Compound  Space group  System  Theory  Remark  Result  measured
AlCoIrTa  P4mm, no. 99  neutral Co antisite on the Ta site (CoTa), 32 atoms per supercell  DFT-r2SCAN  -  electronic density of states near the Fermi level (within about 0.4 eV) 0.571 states/eV per atom  -
PdNi3  R-3m  (11-20) surface, 6.4 Å film  DFT-PBEsol  -  vacuum work function 4.7 eV  -
MgPt7Ge2Bi2  Fmmm  Sb substituting for Ge, 1 in 4  MACE-MPA-0 (machine-learned potential)  -  energy of substitution -0.1 eV  -
Sn<sub>2</sub>AgLa<sub>2</sub>  P4/mbm, no. 127  (100) face, 15.2 Å thin film  r²SCAN+SOC  -  vacuum work function 2.8 eV  -
CrW<sub>4</sub>Ta<sub>3</sub>  P4/mmm, no. 123  Mo incorporated on the Cr sublattice (MoCr), on 1 of 4 sublattice sites  DFT-r2SCAN  -  electronic density of states near the Fermi level (within about 0.4 eV) 0.548 states/eV per atom  -
Pt<sub>3</sub>V<sub>12</sub>As  Pmmm, no. 47  neutral Pt antisite on the vanadium site (Pt<sub>V</sub>) (site 2 of 5), 32 atoms per supercell  r²SCAN+SOC  -  electronic density of states near the Fermi level (within about 0.4 eV) 0.969 states/eV per atom  -
NiV<sub>2</sub>Si<sub>2</sub>  C2/m, no. 12  Fe incorporated on the Ni sublattice (Fe<sub>Ni</sub>), on 1 of 6 sublattice sites  DFT-HSE06  -  electronic density of states near the Fermi level (within about 0.4 eV) 0.389 states/eV per atom  -
MoW<sub>4</sub>Ta<sub>2</sub>  Cm, no. 8  (010) face, 11.2 Å thin film  r²SCAN+SOC  doubtful: it includes the strain energy of another functional's geometry  surface energy γ 3.3 J/m²  -
AlGaAsSb  R3m, no. 160  (11-20) face, 10.4 Å thin film  DFT-r2SCAN  -  average nearest-neighbor distance ⟨d<sub>NN</sub>⟩ 2.516 Å; extent of the slab's atomic coordinates along the surface normal 9.325 Å; separation of the closest pair of atoms 2.409 Å  -
stannite copper zinc germanium selenide  I-42m, no. 121  Ru incorporated on the Cu sublattice (RuCu), on 1 of 8 sublattice sites  DFT-r2SCAN  -  total magnetization of the cell 2.928 μ_B; largest local spin magnetic moment μ<sub>spin</sub> 1.866 μ_B  -
TaSe<sub>2</sub> (tantalum diselenide)  Cmce, no. 64  isolated sheet, thickness of 3 layers  rVV10  -  vacuum work function 5.5 eV  TaSe2 (P63/mmc): work function 5.5 eV (film, 4 layers, in-situ ultraviolet photoemission)
WTa<sub>3</sub>Se<sub>8</sub>  -  neutral Ta vacancy defect (VTa) (site 1 of 3) in a sheet, 36 atoms per supercell  DFT-PBEsol  -  vacuum work function 5.3 eV  -